DFT results

Calculations on Bi [I4/mcm] with r2SCAN+rVV10 yield a cell volume per atom of 31.9 A^3/atom. Measurements on Bi (R-3m) find a volume of 35.38 Å³/atom (diffraction).
With DFT (PBE), we obtain for Mg2Ni3Si [R-3m] a density ρ of 5.25 g/cm³, a decomposition energy ΔEd (compound minus competing phases) of -36 meV atom⁻¹, a crystal binding energy relative to isolated atoms of 4.11 eV atom⁻¹ and a N(EF) of 0.38 per eV per atom.
Calculations on RbAgO2 [Cmcm] with an optimally tuned hybrid with spin-orbit coupling yield a calculated electronic band gap of 3.29 eV.
Calculations on Cs3Au3Sb2 [R-3m] with hybrid DFT (HSE06) yield a calculated electronic band gap of 1.78 eV.
With DFT (r2SCAN), we obtain for W3Os4B3 [P63mc] a density ρ of 18.46 g/cm³, a decomposition energy ΔEd (compound minus competing phases) of 87 meV atom⁻¹, a crystal binding energy relative to isolated atoms of 7.64 eV atom⁻¹ and a N(EF) of 0.48 per eV per atom.
With hybrid DFT (HSE06), we obtain for CsSnICl2 [P4/mbm] a calculated lowest direct bandgap of 1.09 eV, a density ρ of 3.89 g/cm³ and a decomposition energy ΔEd (compound minus competing phases) of 33 meV atom⁻¹.
With r2SCAN+rVV10, we obtain for 2H-TaTe2 a density ρ of 8.75 g/cm³ and a N(EF) of 0.46 per eV per atom. When TaTe2 (monoclinic, C2/m) is measured, the density is 9.4 g/cm³ (298 K).
Calculations on Li2Ni3CuGe2 [R3m] with DFT (r2SCAN) yield a cell volume per atom of 11.4 A^3/atom.
Calculations on Bi3O4F [P2/c] with DFT (r2SCAN) yield a cell volume per atom of 18.1 A^3/atom.
Calculations on Cs5GdO4 [P42/n] with DFT (PBE) yield a formation enthalpy of -1.57 eV atom⁻¹.
With LDA against the same structure, we obtain for PdBi2 [Pa-3] (compare: structure) a LDA energy relative to the lower-energy structure reported for its trial of 49 meV atom⁻¹.
With DFT (r2SCAN), we obtain for NaBaFe2O6 [P1] a density ρ of 5.17 g/cm³, a crystal binding energy relative to isolated atoms of 4.70 eV atom⁻¹ and a N(EF) of 0.101 per eV per atom.
With PBEsol+DMFT at 600 K, we obtain for Ca4Mn3O7 [R3] (double counting: following, kelvin: 600) a magnetic-ion contribution to the states at the poorer edge of the DMFT gap (0 if there is no gap or a wide band sets it) of 0.0 %.
Calculations on Cs2CaH4 [I4/mmm] with DFT (r2SCAN) yield a magnetic moment per atom of 0.00 μB per atom.
With DFT (r2SCAN), we obtain for BaZn(CO3)2 [R-3c] a formation enthalpy of -1.99 eV atom⁻¹.
With DFT (r2SCAN), we obtain for AgMn2FeTe4 [P2221] a cell volume per atom of 30.4 A^3/atom.
With r2SCAN+rVV10, we obtain for Cs2Zn3S4 [Ibam] a density ρ of 4.34 g/cm³, a decomposition energy ΔEd (compound minus competing phases) of -40 meV atom⁻¹ and a crystal binding energy relative to isolated atoms of 3.29 eV atom⁻¹. Measurements on it find a density of 4.22 g/cm³ (Cs2Mn3S4 type, directly measured density).
With DFT (r2SCAN), we obtain for LaMgBeH7 [P212121] a density ρ of 3.28 g/cm³, a decomposition energy ΔEd (compound minus competing phases) of 40 meV atom⁻¹ and a crystal binding energy relative to isolated atoms of 2.92 eV atom⁻¹.
Calculations on As3PTeS4 [P-1] with r2SCAN+D4 yield a cell volume per atom of 26.9 A^3/atom.
Calculations on Cr2SiO4 [Fddd] with DFT (r2SCAN) yield a density ρ of 4.27 g/cm³, a decomposition energy ΔEd (compound minus competing phases) of 113 meV atom⁻¹ and a crystal binding energy relative to isolated atoms of 5.63 eV atom⁻¹.
Calculations on NaMnSi2O6 clinopyroxene with r2SCAN+rVV10 yield a density ρ of 3.64 g/cm³, a decomposition energy ΔEd (compound minus competing phases) of -24 meV atom⁻¹ and a crystal binding energy relative to isolated atoms of 5.85 eV atom⁻¹. As measured, it has a density of 3.51 g/cm³ (clinopyroxene).
Calculations on NiFeO(AsO4) [C2/c] with r2SCAN+U yield a decomposition energy ΔEd (compound minus competing phases) of 26 meV atom⁻¹.
With DFT (r2SCAN), we obtain for LiOsB [Fdd2] a density ρ of 9.56 g/cm³, a crystal binding energy relative to isolated atoms of 5.49 eV atom⁻¹ and a N(EF) of 0.19 per eV per atom.
With r2SCAN+rVV10, we obtain for LuBiCl6 [P-6] a cell volume per atom of 24.1 A^3/atom.